Br3ClHgNa2 (#8) | HSE06 hybrid DFT | theoretical bandgap: 3.2 eV
Hg3La2Si2Zn3 (#5) | AM05 | density of states N(E) averaged over approximately E_F ± 0.4 eV: 0.300 states/eV per atom
AlGa2In3P6 (#21) | r2SCANh | theoretical bandgap: 2.1 eV
H (#205), P = 3 GPa | PET-OMAD-S+D3(BJ) (machine-learned potential) | atomic volume: 6 Å3/atom
AlCoMn2 (#216), (110)-plane biaxial strain: +3% | N12 (remark: doubtful) | atomic volume: 12 Å3/atom
full-Heusler AlFe2Nb (#225) | DFT (PBEsol) | atomic volume: 12 Å3/atom
RbLi2InCl6 (R-3) | PET-MAD-S 1.6 (machine-learned potential) | Voigt–Reuss–Hill shear modulus: 7.40 GPa | modulus of elasticity (Hill average): 19.45 GPa | elastic stiffness constant C11: 38.04 GPa | elastic stiffness constant C12: 12.29 GPa | elastic stiffness constant C13: 8.89 GPa | elastic stiffness constant C33: 25.08 GPa
chalcopyrite BCuSe2, (001)-plane biaxial strain: +0.5% | r2SCAN meta-GGA | static relative permittivity: 10
BaMgSi3 (#119) | HSE06 hybrid DFT | bulk modulus B: 52 GPa
β-BeO, (001)-plane biaxial strain: +2.4% | DD-PBE0 | theoretical bandgap: 10.3 eV; vs experimental value: unstrained BeO (wurtzite, P63mc): band gap 10.6 eV
C2Hf3N (#164), under +3.6% shear between [0001] and [1-100] | HSE06 hybrid DFT | density of states N(E) averaged over approximately E_F ± 0.2 eV: 0.128 states/eV per atom | elastic strain energy: 10.61 meV atom⁻¹ | shear stress: 7.775 GPa
Cd3Pt2Sr (#191) | WC | theoretical bandgap: 0.0 eV
AuCa2N (#160) | PET-MAD-S 1.6 (machine-learned potential) | bulk modulus B: 62 GPa
AlB2-type ZrB2 (P6/mmm) | DFT (PBEsol) | atomic volume: 10 Å3/atom; vs experimental value: volume 10.18 Å³/atom (diffraction)
CTiZr (#12) | vdW-DF3-opt1 | density of states N(E) averaged over approximately E_F ± 0.2 eV: 0.612 states/eV per atom
AsAuPd5 (#123) | MS-B86bl | density of states N(E) averaged over approximately E_F ± 0.2 eV: 0.492 states/eV per atom